## silver antimony sulfide (AgSbS2) (space group C2/c, No. 15)
HSE results
cell volume per atom: 22.6 A^3/atom
experiment: AgSbS2 (Cc): volume 23.17 Å³/atom (diffraction)

## Fe9V3O16 (space group P2/m)
r²SCAN+U results
cell volume per atom: 10.8 A^3/atom